First-principles data

According to BEEF-vdW, a Bi dopant on a Pt site (BiPt) (site 1 of 2) in Pt4Se10Ti (space group P-3m1) (1-in-12 replacement) (remark: doubtful: it includes the strain energy of another functional's geometry) has a ΔE_sub of 1.02 eV.
According to DFT (r2SCAN), a Sb dopant on a Pb site (SbPb) (site 5 of 5) in Pb5Se2Sn2Te5 (space group Cm) (1-in-15 replacement) has a ΔE_sub of 1.67 eV.
At the r2SCAN+rVV10 level, Cr substituting for Fe in BaLa2FeS5 (space group I4/mcm) (1 in 4) shows a net spin magnetisation per cell of 16 Bohr magnetons and a largest local magnetic moment (spin contribution) of 3.354 Bohr magnetons.
According to HISS, a (100) slab of scandium digermanide (space group Cmcm) (7.7 Å slab) (remark: doubtful: it includes the strain energy of another functional's geometry) has an E_surf of 1.46 J/m2.
According to PET-OMat-S (machine-learned potential), a neutral Au-site vacancy (VAu) (5-fold site) in Au3Ga4IrLa2 (space group P-4m2) (30 atoms per supercell, pure elements as reference) has a ΔE_f of 1.48 eV.
At the DFT (r2SCAN) level, Y3ScRh4Te4 (space group P-43m) shows an electron band mass of 0.18 m_e.
According to DFT-PBEsol, RhAu2Zn3 (space group P4/mmm) has a mean atomic volume of 14.6 Å³ per atom.
At the mBEEF level, PtSe (space group P63/mmc) shows a mean atomic volume of 18.0 Å³ per atom.
At the DFT-PBEsol level, BCl2CsO3Zn2 (space group R32) shows an electron band mass of 0.48 m_e.
According to vdW-DF, nickel(III) fluoride (space group R-3) (remark: doubtful: it includes the strain energy of another functional's geometry) has a formation enthalpy of -1.76 eV/atom.
According to DFT-PBEsol, a (010) slab of AlGePt4Sc2 (space group Amm2) (5.3 Å slab) has a calculated band-gap energy of 0.00 eV.
At the DFT-PBEsol level, a Mg dopant on an In site (MgIn) (5-fold site) in Ag2CaIn2 (space group Fmmm) (1-in-12 replacement) shows a density of states within about 0.4 eV of the Fermi energy of 0.452 states/eV per atom.
According to BLYP, Nb2Co3Zn2 (space group R-3m) has a total magnetic moment per atom of 0.12 μ_B/atom.
According to HSE12s, the (100) surface of RbKSc2As2O (space group I4mm) (4.3 Å film) has a VBM depth below vacuum of 2.50 eV.
At the DFT-PBEsol level, the (100) surface of SrAg2Bi2 (space group P4/nmm) (7.1 Å film) shows a calculated band-gap energy of 0.00 eV.
At the OFR2 level, a (110)-oriented film of Al3MgRu2 (roughly 9 angstroms thick, using the ordered phase's crystallographic axes, outermost aluminum atoms replaced by gallium) shows an E_vac − E_F of 4.31 eV.
According to DFT-PBEsol, a neutral Al vacancy (site 3 of 3) in La2Cu3ZnAl4 (space group P-4m2) (30-atom cell, from the pure elements) has a ΔE_f of 1.87 eV.
According to AM05, CuGeMnNiO6 (space group R3) (remark: not the ground state) has a total magnetic moment per atom of 0.40 μ_B/atom.
At the TASK level, an As dopant on a Se site (AsSe) (3-fold site) in Bi2O10Se3 (space group C2/c) (1-in-6 replacement) shows a net spin magnetisation per cell of 0.997 Bohr magnetons and a largest local magnetic moment (spin contribution) of 0.280 Bohr magnetons.
According to r2SCAN+SOC, a Pb dopant on a Sn site (PbSn) in Ag5Sn (space group R32) (12.5% Pb doping) has a density of states within about 0.4 eV of the Fermi energy of 0.263 states/eV per atom.
At the DFT-PBEsol level, a (110) slab of Ag5HfMg4 (space group P4/mmm) (9.0 Å slab) shows a density of states within about 0.2 eV of the Fermi energy of 0.582 states/eV per atom.
According to N12, GaB2P3 (space group Imm2) (remark: doubtful: it includes the strain energy of another functional's geometry) has a formation enthalpy of -0.30 eV/atom.
At the M06-SX level, a neutral P antisite on the Ga site (PGa) (site 4 of 4) in AlAs3Ga4P2 (space group Imm2) (simulation box of 50 atoms) shows a calculated HOMO-LUMO gap of 0.944 eV.
According to r2SCAN+rVV10, a (110) slab of Co4Ti5W (space group P4/mmm) (4.3 Å slab) has an E_surf of 2.38 J/m2.
At the SOGGA level, a neutral B-site vacancy (v(B)) in B4CaV (space group P6/mmm) (24 atoms per supercell, pure elements as reference) shows a ΔE_f of 3.04 eV.
According to optPBE-vdW, Cs2PbSn2Te4 (space group C2/m) has an electron band mass of 0.34 m_e.
According to vdW-DF2, a neutral Rh vacancy in Ti4RhPd (space group P4/mmm) (54-atom cell) has a density of states within about 0.4 eV of the Fermi energy of 0.784 states/eV per atom.
At the hybrid DFT (HSE06) level, a (11-20) slab of Al2PSb (space group R3m) (10.3 Å slab) shows a mean nearest-neighbour (NN) spacing of 2.455 Å, a distance between the top and bottom atomic planes of the slab of 9.317 Å and a shortest interatomic distance of 2.303 Å.
At the r2SCAN0 level, Sn6SiO8 (space group F-43m) shows a calculated largest eigenvalue gap in the neighborhood of the Fermi level of 3.112 eV and a calculated HOMO-LUMO gap of 3.112 eV.
At the DFT (r2SCAN) level, AlCuRhSc (space group F-43m) shows a lattice parameter a of 6.195 Å.
At the DFT (r2SCAN) level, Co2La2O5 (space group C2/c) shows a largest local magnetic moment (spin contribution) of 2.490 Bohr magnetons.
According to DFT-PBEsol, ErSe2Tl (space group R-3m) has a lattice parameter a of 4.129 Å, a unit-cell edge length c of 22.23 Å, a mass density of 8.039 g cm⁻³, a mean nearest-neighbour (NN) spacing of 2.934 Å and a shortest interatomic distance of 2.839 Å. As measured, it has a = 4.107 Å (powder XRD). As measured, ErSe2Tl (monoclinic) has a density of 7.56 g/cm³ (X-ray).